Calculated properties

Within r²SCAN+rVV10, F2I2O6Sn (P2_1) is found to have a volume per atom of 14.5 Å³/atom. As measured, it has a volume of 14.82 Å³/atom (293 K, diffraction). Within r²SCAN with HSE06 band edges, a substitutional P impurity at the Si site in Ba5N6Si2 (P2_12_12_1) (Wyckoff 4a, (x, y, z) = (0.19, 0.38, 0.15), μi fixed by the compound's decomposition products) (remark: further charges may be stable) is found to have a ΔHf (EF = E_VBM + Eg/2) of -0.06 eV. A substitutional C impurity at the Si site complexed with a substitutional O impurity at the N site in β-trisilicon tetranitride was studied in HSE06 (remark: C_Si–O_N(-7) can rearrange into a lower defect; the host may rearrange around C_Si–O_N(-7); C_Si–O_N(-7) may not be converged; some electrons of C_Si–O_N(-7) may be the host's own; C_Si(-4) can rearrange into a lower defect; some electrons of C_Si(-4) may be the host's own; C_Si(-4) may not be converged; the host may rearrange around O_N(-3); some electrons of O_N(-3) may be the host's own), where its complex binding energy (energy released on pairing) for (C_Si–O_N)[7-] from C_Si[4-] + O_N[3-] equals 0.36 eV. V on Nb's site in LaNbO4 (I41/a) was studied in r²SCAN with HSE06 band edges (remark: further charges may be stable; Its formation energy is below zero at every Fermi level, so either the crystal takes up this defect in bulk, or a competing phase that would limit it isn't listed), where its no. of unpaired e⁻ (charge +2) equals 0.00, its no. of unpaired e⁻ (charge 0) equals 0.00, its no. of unpaired e⁻ (charge -1) equals 1 and its no. of unpaired e⁻ (charge -2) equals 2. A neutral missing Mg atom in Mg2N4SiSn (I-42m) (at the Mg-rich extreme) was studied in r²SCAN, where its defect formation energy without geometry optimisation equals 6.89 eV and its ΔM_net equals 2 Bohr magnetons. A substitutional Al impurity at the Ge site in kesterite CZGeS (defect formation energy minimized over growth conditions) was studied in r²SCAN with HSE06 band edges, where its ΔHf (EF = E_VBM + Eg/2) equals 0.08 eV. BaLa2Te4 (Pnma) was studied in r²SCAN+rVV10, where its volume per atom equals 37.5 Å³/atom. Within r²SCAN with HSE06 band edges, Se vacancy in Cu2SiSeS2 (Imm2) (remark: further charges may be stable) is found to have an E(-/2-) - E_VBM of 0.32 eV and an E_CBM - E(-/2-) of 0.95 eV. Within r²SCAN+rVV10 with HSE06 band edges, a missing Sb atom in stibnite antimony(III) sulfide (Pnma) (4c position, (x, y, z) = (0.03, 0.25, 0.17), growth chemical potentials minimizing the defect's E_form) (remark: further charges may be stable) is found to have a formation energy in the -3 charge state with the Fermi level at the valence band maximum of 3.15 eV. A substitutional Sb impurity at the Sn site in CdCu2S2Se2Sn (Fmm2) (defect formation energy minimized over growth conditions) was studied in r²SCAN with HSE06 band edges, where its formation energy in the +1 charge state with the Fermi level at the valence band maximum equals 0.26 eV, its formation energy in the 0 charge state with the Fermi level at the valence band maximum equals 0.91 eV and its formation energy in the -1 charge state with the Fermi level at the valence band maximum equals 1.92 eV. Within r²SCAN with HSE06 band edges, a substitutional N impurity at the O site in KNaO5SmTa (P4/nmm) (Wyck. 2c, x/a = 0.25, y/b = 0.25, z/c = 0.96) is found to have a no. of unpaired e⁻ (charge +2) of 1, a no. of unpaired e⁻ (charge +1) of 0.00, a no. of unpaired e⁻ (charge 0) of 1 and a no. of unpaired e⁻ (charge -1) of 0.00. Within HSE06, Si diffusing interstitially in gallium monoarsenide (charge state +2) is found to have a migration energy for three-dimensional diffusion of 1.07 eV. xenotime-type scandium orthoarsenate was studied in r²SCAN, where its volume per atom equals 11.5 Å³/atom. Ni2O5Zn (Pmmn) was studied in r²SCAN+U+rVV10, where its computed energy band gap of an isolated layer equals 0.00 eV. Within r²SCAN with HSE06 band edges, a native O interstitial in Al4BaO7 (Pmn2_1) (remark: further charges may be stable) is found to have a 0–0 transition energy for electron capture starting from charge state -1 of 3.35 eV, a lattice reorganization energy λ (e⁻ capture, initial q = -1) of 2.25 eV, a mean phonon energy ħω for electron capture at q = -1 of 73 meV, a Huang–Rhys factor S (lower bound, electron capture, q = -1) of 30.8, a classical energy barrier to non-radiative electron capture by the defect in charge state -1 of 0.14 eV and a luminescence peak if a centre of charge -1 captures an electron radiatively of 1.10 eV. A (11-20)-oriented surface of SSeZn2 (P3m1) (terminated by SSeZn2 over SSeZn2, from the bulk band edges) was studied in HSE06, where its electron affinity equals 3.63 eV. B vacancy in Sr6CaHf(BO3)6 (R-3) was studied in HSE06, where its E(-/3-) - E_VBM equals 3.19 eV and its E_CBM - E(-/3-) equals 3.28 eV. A (101)-oriented surface of AlPb2Zr5 (I4/mcm) (terminated by Zr over Pb) was studied in r²SCAN, where its isotropic surface stress f (tensile positive) equals 1.1 N/m. Within r²SCAN+rVV10, TaSe2 (R-3m) is found to have an overall nucleus-to-nucleus thickness of the 2D sheet of 3.26 Å, a relaxation strain of the exfoliated layer of 0.3 %, a bulk interlayer spacing of 6.44 Å and a shortest distance between atoms in adjacent layers of 3.75 Å. A (001)-oriented surface of Ag2Se4Sn3 (C2/m) (terminated by Ag over Se, from the bulk band edges) was studied in r²SCAN+rVV10, where its ionization potential equals 5.06 eV. A (0001)-oriented surface of IrO6SrTe (P312) (terminated by half a plane of Sr over 3 O) was studied in r²SCAN, where its μ_loc (topmost Ir atoms) equals 0.43 Bohr magnetons. Ag3MnPd12 (P4/mmm) was studied in r²SCAN, where its net magnetization equals 0.43 Bohr magnetons per atom. A native Lu interstitial in lutetium(III) oxide (Ia-3) was studied in HSE06 (remark: further charges may be stable), where its zero-phonon line for hole capture in charge state +2 equals 3.91 eV, its Franck–Condon relaxation energy on hole trapping by the +2 charge state equals 0.97 eV, its average phonon energy for hole capture in charge state +2 equals 49 meV, its lower bound on the Huang–Rhys factor S for hole capture in charge state +2 equals 19.6, its classical activation energy for non-radiative capture of a hole by the defect with charge +2 equals 2.23 eV and its luminescence peak if a centre of charge +2 captures a hole radiatively equals 2.94 eV. A substitutional N impurity at the O site in iodyl disulfate (P2_1/c) (Wyck. 4e, frac. coords [0.25, 0.22, 0.81]) was studied in r²SCAN+rVV10 with HSE06 band edges, where its 0–0 transition energy for electron capture starting from charge state 0 equals 2.30 eV, its lattice reorganization energy λ (e⁻ capture, initial q = 0) equals 1.47 eV, its mean phonon energy ħω for electron capture at q = 0 equals 80 meV, its Huang–Rhys factor S (lower bound, electron capture, q = 0) equals 18.5 and its classical energy barrier to non-radiative electron capture by the defect in charge state 0 equals 0.12 eV. Within r²SCAN+rVV10 with HSE06 band edges, a substitutional As impurity at the S site in platinum disulphide (R-3m) (remark: further charges may be stable) is found to have an E(0/-) - E_VBM of 0.87 eV and an E_CBM - E(0/-) of 1.20 eV. A (10-11)-oriented surface of AgAuBa2P2 (P-6m2) (terminated by Ag over P) was studied in r²SCAN+rVV10, where its electron work function equals 3.76 eV. Within HSE06, W diffusing interstitially in gallium(III) antimonide (charge state 0) (remark: At the highest saddle the closed shell isn't the lowest electronic state; If the spin changes on the way, to 2 unpaired electrons, the barrier in r2SCAN in the smaller cell could be as low as 1.24 eV; In r2SCAN, in the smaller cell, this record's own spin lies at only 1.50 eV at the highest saddle of the path with 2 unpaired electrons; If the spin changes on the way, to 4 unpaired electrons, the barrier in HSE06 could be as low as 1.10 eV) is found to have a migration energy for three-dimensional diffusion of 1.92 eV. Within r²SCAN+rVV10, PbY2I2 (R-3m) is found to have a volume per atom of 35.4 Å³/atom. A substitutional Al impurity at the Ti site in potassium metatitanate (Cmcm) was studied in r²SCAN with HSE06 band edges, where its 0–0 transition energy for electron capture starting from charge state 0 equals 3.69 eV, its lattice reorganization energy λ (e⁻ capture, initial q = 0) equals 1.29 eV, its mean phonon energy ħω for electron capture at q = 0 equals 55 meV, its Huang–Rhys factor S (lower bound, electron capture, q = 0) equals 23.6, its classical energy barrier to non-radiative electron capture by the defect in charge state 0 equals 1.11 eV and its luminescence peak if a centre of charge 0 captures an electron radiatively equals 2.39 eV. Within r²SCAN with HSE06 band edges, Al on the Y site in YAP (yttrium monoaluminate) is found to have a luminescence band width at 300 K for capture of a hole by the defect with charge -1 of 0.83 eV. Within r²SCAN, a (001)-oriented surface of Al23Ni6Y4 (C2/m) (terminated by Al over Al and Al) is found to have an isotropic surface stress f (tensile positive) of 2.5 N/m. Within HSE06, In on Zn's site next to Sn on Zn's site in wurtzite ZnO (P63mc) (remark: shallow levels aren't counted) is found to have a maximum stable defect charge q of 3 e and a lowest charge at which the defect is stable of 1 e.